PBEsol+D3 predicts that a (110)-oriented cubic cadmium(II) telluride surface [F-43m, cubic] (18.4 Å thick layer) has an E_surf of 0.42 J m⁻².
HSEsol predicts that Ag substituting for Cr in a sheet of chromium silicon tritelluride (CrSiTe3) (site fraction 1/6) has a valence band maximum below the vacuum level of 5.33 eV.
PBE predicts that a neutral Ti vacancy in manganese metatitanate (MnTiO3) [R3c, rhombohedral] (calculated in a cell of 40 atoms) (remark: doubtful: the moment doesn't fit the electron count, so bands are partly filled on this k-mesh) has a total spin moment ms of the cell of 1.835 μ_B and a largest on-site spin moment of 4.269 μ_B.
PBE gives a (110)-oriented thortveitite-type cadmium diarsenate surface (16.7 Å thick layer) an average nearest-neighbor distance of 1.824 Å, a height difference between the highest and lowest nuclei in the film of 15.75 Å and a minimum atomic pair distance r_min of 1.710 Å.
PET-OMat-S (machine-learned potential) predicts that SnSi5C6 [P3m1, trigonal] has an enthalpy of formation of 0.01 eV atom⁻¹.
PBEsol gives L10 NiFe [P4/mmm, tetragonal] a mean atomic volume of 10.8 A^3/atom. In experiments on it, the volume is 11.49 Å³/atom (diffraction).
HSE03 gives a (11-20)-oriented ordered HgSe0.5Te0.5 surface [R3m, rhombohedral] (9.1 Å thick layer) a calculated band-gap energy of 1.13 eV.
PBEsol gives a nanosheet of 4Ha-niobium(IV) selenide (1 monolayer) a work function Φ of 5.58 eV. Measurements on NbSe2 (P63/mmc) find a work function of 5.9 eV.